{"compound": "PdFe3CuNi2", "space_group": "P1", "method": "MACE-MPA-0 (machine-learned potential)", "cell volume per atom [Å3/atom]": 12.3}
{"compound": "InGa2AlP4", "space_group": "P-42m", "method": "GGA-PBEsol", "cell volume per atom [Å3/atom]": 21.4}
{"compound": "CsTlCu2Ti2Se6", "space_group": "Pm", "method": "PET-OMAD-S (machine-learned potential)", "cell volume per atom [Å3/atom]": 23.5}
{"compound": "La3V2N6", "space_group": "I4/mmm", "method": "PET-MAD-S 1.6 (machine-learned potential)", "cell volume per atom [Å3/atom]": 13.7, "measured": "volume 14.01 Å³/atom (diffraction)"}
{"compound": "CaGaAl2", "space_group": "Pnma", "method": "PET-OMAD-S (machine-learned potential)", "cell volume per atom [Å3/atom]": 21.2}
{"compound": "LiYCu2P2", "space_group": "P-3m1", "method": "PET-OMAD-S (machine-learned potential)", "cell volume per atom [Å3/atom]": 14.5}
{"compound": "Na2TaNbO6", "space_group": "R3", "method": "GGA-PBEsol", "cell volume per atom [Å3/atom]": 11.9}
{"compound": "Ba5SrTa2N6", "space_group": "Amm2", "method": "r²SCAN", "cell volume per atom [Å3/atom]": 22.8}
{"compound": "Pt2SnBi", "space_group": "P-6m2", "method": "SevenNet-l3i5 (machine-learned potential)", "cell volume per atom [Å3/atom]": 22.5}
{"compound": "PdTl2", "space_group": "I4/mcm", "method": "PET-OMat-S (machine-learned potential)", "cell volume per atom [Å3/atom]": 23.7, "measured": "volume 21.58 Å³/atom (diffraction)"}
{"compound": "Ba2UCuO6", "space_group": "I4/m", "method": "GGA-PBEsol", "cell volume per atom [Å3/atom]": 14.5}
{"compound": "MnRu2Sn", "space_group": "Fm-3m", "method": "SevenNet-0 (machine-learned potential)", "remark": "not the ground state", "cell volume per atom [Å3/atom]": 15.2}